formula  space group  system  theory  remark  result  measured
TiSn2S6  P-3m1  -  PBE+D3(BJ)  -  a 3.578 Å; lattice constant c 17.17 Å; volumetric mass density 4.167 g/cc; average nearest-neighbour interatomic distance 2.526 Å  -
La2MnFeO6  Fm-3m  -  PBE  -  a 7.800 Å; volumetric mass density 6.783 g/cc; average nearest-neighbour interatomic distance 2.090 Å  -
ordered Zn0.5Cd0.5Se  P3m1  +1.2% biaxial strain in the (0001) plane  r2SCAN  -  electron effective mass 0.10 m_0  -
Cu2S  Cmcm  -  PBE  -  polycrystalline shear modulus in the Voigt-Reuss-Hill approximation 19.68 GPa; Young's modulus (Voigt–Reuss–Hill average) 52.15 GPa; Voigt-Reuss-Hill Poisson ratio ν_VRH 0.325; polycrystalline longitudinal sound velocity 3.817 km/s; aggregate shear-wave velocity VS 1.943 km/s; Debye characteristic temperature from elastic data 252.6 K  Cu2S (phase not stated): Debye temperature = 145 K
Cu6PtGa  P4/mmm  -  PET-OMat-S (machine-learned potential)  without LO-TO splitting  highest Γ-point phonon frequency 225 cm⁻¹  -
TlReS4  I41/amd  at 1 GPa  revTPSS  -  directionally averaged hole effective mass (harmonic mean) 0.616 m_0  -
YAu2Tl  Fm-3m  at 1 GPa  PBEsol  without LO-TO splitting  highest Γ-point phonon frequency 135 cm⁻¹  -
CsI  Fm-3m  +3% biaxial strain in the (111) plane, other dimensions held  HSE06@PBE  -  theoretical band gap 4.8 eV  unstrained CsI (Pm-3m): optical gap = 5.88 eV (9 K, three-photon spectroscopy)
TiSi3C4  P3m1  -4.5% uniaxial strain along [11-20], other dimensions held  GFN1-xTB (tight binding)  -  directionally averaged hole effective mass (harmonic mean) 1.278 m_0; E_strained − E_unstrained 27.30 meV/atom; axial stress under uniaxial loading (tensile positive) -17.71 GPa  -
zinc silicon nitride  P3m1  at 5 GPa  r2SCAN  -  volumetric mass density 4.949 g/cc; average nearest-neighbour interatomic distance 1.764 Å; d_min(Zn–any atom) 1.927 Å  -
BaAl2SnO6  R32  at 6 GPa  rigid-ion Morse (force field)  -  cell volume per atom 11 Å³/atom  -
Pb2SnTiO6  P4/mmm  -  mBJ  -  theoretical minimum direct band gap 2.475 eV  -
Li2TaNbO6  R3  +2.4% biaxial strain in the (0001) plane  PBE0@PBE  -  theoretical minimum direct band gap 6.700 eV  -
Zr3Au  Pm-3n  on the lattice of Ta3Au  PBE  -  average nearest-neighbour interatomic distance 2.697 Å; ⟨d⟩ from the Zr site to its 14 NNs 3.044 Å  -
MgCdZn2O4  Pmm2  -2% biaxial strain in the (100) plane  LDA  -  E_strained − E_unstrained 6.440 meV/atom; mean in-plane stress (negative in compression) -3.933 GPa  -
BaSrHf2O6  P4/mmm  -0.8% uniaxial strain along [100]  PBEsol  -  E_strained − E_unstrained 1.027 meV/atom; axial stress under uniaxial loading (tensile positive) -2.750 GPa  -
B6N5P  R32  -  GFN1-xTB (tight binding)  -  wavenumber of the lowest-lying optical phonon at the Brillouin zone centre (negative if imaginary) -236.2 cm⁻¹  -
tin(II) fluoride  P41212  +0.8% uniaxial strain along [100]  PET-OMat-S (machine-learned potential)  -  cell volume per atom 19 Å³/atom  unstrained SnF2 (P212121): volume = 18.11 Å³/atom (diffraction)
w-boron nitride  -  +3% biaxial strain in the (0001) plane  PBE  -  a 2.629 Å; lattice constant c 4.207 Å; volumetric mass density 3.273 g/cc; average nearest-neighbour interatomic distance 1.577 Å; smallest first-neighbour distance of nitrogen 1.577 Å; distance from N to its farthest first-shell neighbor 1.607 Å  unstrained BN (w-BN, P63mc): a = 2.55, c = 4.213 Å (298 K, X-ray structural analysis); unstrained BN (wurtzite, P63mc): density = 3.49 g/cm³ (calculated from X-ray data)
Sc2ZnGeO6  P-6m2  -  MACE-MPA-0 (machine-learned potential)  -  wavenumber of the lowest-lying optical phonon at the Brillouin zone centre (negative if imaginary) -42.90 cm⁻¹  -
CoPd3Si4  Pm  at 8 GPa  r2SCAN  -  density of states N(E) averaged over approximately EF ± 0.2 eV 0.262 states/eV per atom  -
TlBi2  P6/mmm  -  r2SCAN  without LO-TO splitting  highest Γ-point phonon frequency 68 cm⁻¹  -
AlVTe4  P-6m2  -  LDA  -  density of states N(E) averaged over approximately EF ± 0.2 eV 0.704 states/eV per atom; spin polarization P close to the Fermi level -27.31 %; max. atomic spin moment ms 0.702 μ_B  -
CrMnB8  P2/m  -  PET-OMat-S (machine-learned potential)  -  cell volume per atom 7 Å³/atom  -